Simulation summary

## cubic Be3CdTe4 (space group P-43m)
DFT (r2SCAN) results
computed VBM–CBM gap: 2.26 eV

## magnesium aluminium oxide spinel (space group Fd-3m)
DD-RSH-CAM results
computed VBM–CBM gap: 9.32 eV

## monoclinic Sn2Cs4Te7 (space group C2/c)
hybrid DFT (HSE06) results
computed VBM–CBM gap: 1.94 eV

## monoclinic AlBaBO4 (space group P2_1/c)
DFT (r2SCAN) results
computed VBM–CBM gap: 4.36 eV

## trigonal GaCo2Li3O6 (space group P-3m1)
r2SCAN+U results
computed VBM–CBM gap: 2.91 eV

## Dion–Jacobson layered perovskite rubidium calcium niobate
hybrid DFT (HSE06) results
computed VBM–CBM gap: 3.07 eV

## KMgP (space group P4/nmm)
DFT (r2SCAN) results
computed VBM–CBM gap: 2.32 eV

## orthorhombic SnTi2CaO6 (space group Pmc2_1)
hybrid DFT (HSE06) results
computed VBM–CBM gap: 2.44 eV

## hexagonal tripotassium antimonide (space group P6_3/mmc)
HSE06+D3 results
computed VBM–CBM gap: 1.10 eV
lab value: band gap = 1.1 eV (hexagonal, n-type photocathode)

## defect chalcopyrite CdGa2Se4 (space group I-4)
hybrid DFT (HSE06) results
computed VBM–CBM gap: 2.44 eV
lab value: band gap = 2.47 eV (powder, 295 K, diffuse reflectance)

## enargite-type copper(I) tetrathiophosphate
an optimally tuned hybrid with spin-orbit coupling results
computed VBM–CBM gap: 2.35 eV

## Ba5Sb2O2 (space group Ima2)
hybrid DFT (HSE06) results
computed VBM–CBM gap: 1.63 eV

## monoclinic HfGe2O6 (space group C2/c)
r2SCAN+rVV10 results
computed VBM–CBM gap: 4.61 eV

## Bi6CoO12 (space group P-1)
DFT (r2SCAN) results
computed VBM–CBM gap: 0.66 eV

## monoclinic InSr2Ge (space group P2_1/m)
r2SCAN+rVV10 results
computed VBM–CBM gap: 0.00 eV

## hexagonal Ba3IrC3N3 (space group P6_3/m)
hybrid DFT (HSE06) results
computed VBM–CBM gap: 1.14 eV

## wilkmanite (trinickel tetraselenide) (space group C2/m)
DFT (r2SCAN) results
computed VBM–CBM gap: 0.00 eV
lab value: band gap = 0 eV (metallic, no gap)

## tetragonal BeCu2GeSe4 (space group I-4)
DD-r2SCANH with spin-orbit coupling results
computed VBM–CBM gap: 1.34 eV

## orthorhombic AgPd3 (space group Cmmm)
DFT (r2SCAN) results
computed VBM–CBM gap: 0.00 eV

## rhombohedral ordered Cd0.8Zn0.2S (space group R3m)
TASK results
computed VBM–CBM gap: 2.73 eV

## orthorhombic caesium magnesium phosphate (space group Pnma)
hybrid DFT (HSE06) results
computed VBM–CBM gap: 6.29 eV

## CeS2Br2 (space group C2/m)
r2SCAN+rVV10 results
computed VBM–CBM gap: 0.75 eV

## ZnSc2Se4 (space group Fd-3m)
hybrid DFT (HSE06) results
computed VBM–CBM gap: 1.01 eV
lab value: band gap = 1.35 eV (powder, diffuse reflectance)

## monoclinic Mg2Ge2AsP3 (space group C2)
DFT (r2SCAN) results
computed VBM–CBM gap: 1.66 eV

## tetragonal Ag3PSe4 (space group I-42m)
hybrid DFT (HSE06) results
computed VBM–CBM gap: 1.28 eV

## tetragonal Ga2TeS2 (space group I4_1md)
hybrid DFT (HSE06) results
computed VBM–CBM gap: 3.01 eV

## orthorhombic Ni3CoFe (space group Cmcm)
OFR2 results
computed VBM–CBM gap: 0.00 eV

## VSbO5 (space group Cc)
r2SCANh results
computed VBM–CBM gap: 3.41 eV

## monoclinic GaCa3N3 (space group C2/m)
TASK results
computed VBM–CBM gap: 3.02 eV

## tetragonal CrFeMgO4 (space group P4_122)
r2SCAN+U results
computed VBM–CBM gap: 2.00 eV

## tetragonal TiSrN2 (space group P4/nmm)
DD-r2SCANH with spin-orbit coupling results
computed VBM–CBM gap: 2.12 eV
lab value: band gap = 1.63 eV (polycrystal, optical absorption edge)

## rhombohedral WIn6O12 (space group R-3)
r2SCAN+rVV10 results
computed VBM–CBM gap: 2.73 eV